Computed values

According to r2SCAN, monoclinic SrN in C2/m, monoclinic has an a-axis lattice constant of 13.59 Å, a unit-cell edge length b of 3.768 Å, a length of lattice vector c of 6.730 Å, a mass per unit volume of 3.932 g/cm3, a mean nearest-neighbour (NN) spacing of 2.229 Å and a conventional-cell β of 94.84 °. In the lab, it shows a = 13.46, b = 3.81, c = 6.723 Å (diffraction, on the paper's own axes).
At the r2SCAN level, monoclinic SrAgO2 in C2/m, monoclinic shows an a-axis lattice constant of 7.234 Å, a unit-cell edge length b of 9.502 Å and a length of lattice vector c of 3.587 Å.
At the r2SCAN level, a rubidium substitutional on cesium in cubic Cs2RuCl6 in Fm-3m, cubic (1-in-8 replacement) shows an a-axis lattice constant of 10.28 Å, an average distance from the dopant site to its 12 nearest neighbors of 3.606 Å and a relative variation of the volume per atom of -0.219 %.
According to PBEsol, tetragonal TbNiSb2 in P4/nmm, tetragonal has an a-axis lattice constant of 4.296 Å, a length of lattice vector c of 9.229 Å, a mass per unit volume of 8.992 g/cm3, a mean nearest-neighbour (NN) spacing of 2.793 Å and a smallest interatomic separation of 2.533 Å.
At the PBEsol level, tetragonal Cu2MnGaSe4 in I-42m, tetragonal shows an a-axis lattice constant of 5.565 Å and a length of lattice vector c of 11.00 Å.
At the r2SCAN level, orthorhombic Co3Pt13 in Amm2, orthorhombic shows an a-axis lattice constant of 5.457 Å, a unit-cell edge length b of 9.141 Å and a length of lattice vector c of 9.468 Å.
According to r2SCAN, tetragonal Ag2HgO4 in I41/a, tetragonal has an a-axis lattice constant of 5.952 Å and a length of lattice vector c of 10.13 Å.
According to r2SCAN, a phosphorus substitutional on carbon in hexagonal Ta4GaAlC2 in P-6m2, hexagonal (1-in-8 replacement) has an a-axis lattice constant of 3.129 Å, a length of lattice vector c of 13.77 Å, an average distance from the dopant site to its 6 nearest neighbors of 2.325 Å and a relative variation of the volume per atom of 2.563 %.
According to r2SCAN, hexagonal NbAu2 in P6/mmm, hexagonal has an a-axis lattice constant of 4.661 Å and a length of lattice vector c of 2.747 Å. Measurements on NbAu2 (P6/mmm) find a = 4.61, c = 2.72 Å (diffraction).
According to r2SCAN, a ruthenium substitutional on rhodium in monoclinic Sr2Rh2Ga3 in C2/m, monoclinic (1-in-8 replacement) (remark: doubtful: the cells may differ in a second way, such as a distortion that only some of them made, so their differences needn't come from the stated change) has an a-axis lattice constant of 11.13 Å, a unit-cell edge length b of 3.962 Å and a length of lattice vector c of 7.690 Å.
According to r2SCAN, a potassium substitutional on strontium in cubic BaSrMgTaO6 in F-43m, cubic (1-in-4 replacement) has an a-axis lattice constant of 8.118 Å, an average distance from the dopant site to its 12 nearest neighbors of 2.946 Å and a relative variation of the volume per atom of 0.470 %.
According to HSE06, cubic Hf3SiO8 in P-43m, cubic has an a-axis lattice constant of 4.996 Å.
At the r2SCAN level, a tellurium substitutional on arsenic in orthorhombic In3AlP3As in Pmm2, orthorhombic (1-in-4 replacement) shows an a-axis lattice constant of 4.135 Å, a unit-cell edge length b of 8.400 Å, a length of lattice vector c of 5.844 Å, an average distance from the dopant site to its 4 nearest neighbors of 2.868 Å and a relative variation of the volume per atom of 1.866 %.
According to r2SCAN, monoclinic In4Al4P3As5 in Cm, monoclinic has an a-axis lattice constant of 13.60 Å, a unit-cell edge length b of 4.101 Å and a length of lattice vector c of 14.26 Å.
At the r2SCAN level, Mg substituting for Pt in orthorhombic PtSi in Pnma (1 in 16) shows an a-axis lattice constant of 5.600 Å, a unit-cell edge length b of 3.605 Å, a length of lattice vector c of 6.006 Å, an average distance from the dopant site to its 10 nearest neighbors of 2.692 Å and a relative variation of the volume per atom of 0.547 %.
At the r2SCAN level, a potassium substitutional on strontium in monoclinic Sr2RuZnO6 in C2/m, monoclinic (1-in-8 replacement) shows an a-axis lattice constant of 9.629 Å, a unit-cell edge length b of 5.558 Å, a length of lattice vector c of 5.612 Å, an average distance from the dopant site to its 12 nearest neighbors of 2.851 Å and a relative variation of the volume per atom of -0.045 %.
At the r2SCAN+D3(BJ) level, a cadmium substitutional on bismuth in skippenite (Bi2Se2Te) (1-in-14 replacement) shows an a-axis lattice constant of 4.220 Å, a length of lattice vector c of 29.62 Å, an average distance from the dopant site to its 6 nearest neighbors of 3.003 Å and a relative variation of the volume per atom of -1.831 %.
At the r2SCAN level, an yttrium substitutional on palladium (next to 5 Pd and 5 Ti) in tetragonal Ti3Pd5 in P4/mmm, tetragonal (1-in-20 replacement) shows an a-axis lattice constant of 3.301 Å, a length of lattice vector c of 11.60 Å, an average distance from the dopant site to its 10 nearest neighbors of 2.935 Å and a relative variation of the volume per atom of 2.922 %.
According to HSE06, trigonal ScCuSe2 in P3m1, trigonal has an a-axis lattice constant of 3.919 Å, a length of lattice vector c of 6.388 Å, a mass per unit volume of 5.206 g/cm3, a mean nearest-neighbour (NN) spacing of 2.482 Å and an average distance between Se and its 3 nearest neighbours of 2.518 Å. Experimentally, ScCuSe2 (trigonal, P-3) has a density of 5.39 g/cm³ (X-ray).
At the r2SCAN level, a germanium substitutional on carbon (3-fold site) in monoclinic CsC2N5 in C2/c, monoclinic (doped with 12.5% germanium) shows an a-axis lattice constant of 8.422 Å, a unit-cell edge length b of 11.48 Å, a length of lattice vector c of 6.944 Å, an average distance from the dopant site to its 3 nearest neighbors of 1.823 Å and a relative variation of the volume per atom of 3.836 %.
According to r2SCAN, a mercury substitutional on zinc in monoclinic PdAu2Cu2Zn2 in C2/m, monoclinic (1-in-8 replacement) has an a-axis lattice constant of 8.611 Å, a unit-cell edge length b of 3.762 Å, a length of lattice vector c of 6.392 Å, an average distance from the dopant site to its 12 nearest neighbors of 2.800 Å and a relative variation of the volume per atom of 1.774 %.
According to r2SCAN, a lead substitutional on gallium in tetragonal Ga2Se2Te in I41md, tetragonal (1-in-12 replacement) has an a-axis lattice constant of 7.396 Å, a length of lattice vector c of 10.95 Å, an average distance from the dopant site to its 4 nearest neighbors of 2.885 Å and a relative variation of the volume per atom of 2.712 %.
According to r2SCAN+rVV10, a tellurium substitutional on arsenic (3-fold site) in monoclinic As2Se3 in C2/m, monoclinic (doped with 25% tellurium) has an a-axis lattice constant of 13.89 Å, a unit-cell edge length b of 3.750 Å, a length of lattice vector c of 9.663 Å, an average distance from the dopant site to its 3 nearest neighbors of 2.752 Å and a relative variation of the volume per atom of 3.112 %.
At the r2SCAN level, tetragonal YbNi2Si2 in I4/mmm, tetragonal shows an a-axis lattice constant of 3.917 Å and a length of lattice vector c of 9.557 Å.
According to r2SCAN, a zinc substitutional on gallium in rhombohedral GaAl3BAs5 in R3m, rhombohedral (1-in-4 replacement) has an a-axis lattice constant of 3.891 Å, a length of lattice vector c of 48.14 Å, an average distance from the dopant site to its 4 nearest neighbors of 2.408 Å and a relative variation of the volume per atom of -0.191 %.
According to r2SCAN, an indium substitutional on zinc in wurtzite-stannite Cu2ZnSnS4 (1-in-4 replacement) has an a-axis lattice constant of 7.712 Å, a unit-cell edge length b of 6.652 Å, a length of lattice vector c of 6.343 Å, an average distance from the dopant site to its 4 nearest neighbors of 2.492 Å and a relative variation of the volume per atom of 2.584 %.
At the r2SCAN level, a germanium substitutional on silicon in orthorhombic Cu2ZnSiSe2Te2 in Fmm2, orthorhombic (1-in-4 replacement) shows an a-axis lattice constant of 8.115 Å, a unit-cell edge length b of 8.235 Å, a length of lattice vector c of 11.47 Å, an average distance from the dopant site to its 4 nearest neighbors of 2.520 Å and a relative variation of the volume per atom of 0.666 %.
According to r2SCAN, monoclinic Cd4Hg3S6Se in Cm, monoclinic has an a-axis lattice constant of 18.26 Å, a unit-cell edge length b of 4.201 Å, a length of lattice vector c of 10.28 Å and a conventional-cell β of 112.0 °.
At the r2SCAN+D3(BJ) level, an oxygen substitutional on nitrogen (site 2 of 2) in rhombohedral B3N2As in R32, rhombohedral (doped with 6.25% oxygen) shows an a-axis lattice constant of 4.398 Å, a length of lattice vector c of 28.37 Å, an average distance from the dopant site to its 3 nearest neighbors of 1.459 Å and a relative variation of the volume per atom of -0.378 %.
At the r2SCAN level, a gallium substitutional on germanium (next to 1 Ge and 3 Sn) in monoclinic Sn2Ge3C in Cm, monoclinic (1-in-18 replacement) shows an a-axis lattice constant of 13.14 Å, a unit-cell edge length b of 3.904 Å, a length of lattice vector c of 5.687 Å, an average distance from the dopant site to its 4 nearest neighbors of 2.557 Å and a relative variation of the volume per atom of -0.168 %.
At the r2SCAN+D3(BJ) level, hexagonal ZnIn2S4 in P-3m1, trigonal shows an a-axis lattice constant of 3.881 Å and a length of lattice vector c of 24.78 Å. Experiment gives ZnIn2S4 (P-3m1) a = 3.85, c = 24.68 Å (structure determination).
At the r2SCAN level, an antimony substitutional on selenium (next to 1 Cd and 3 Hg) in trigonal Cd2Hg2Se3Te in P3m1, trigonal (1-in-12 replacement) shows an a-axis lattice constant of 4.425 Å, a length of lattice vector c of 14.63 Å, an average distance from the dopant site to its 4 nearest neighbors of 2.726 Å and a relative variation of the volume per atom of 0.819 %.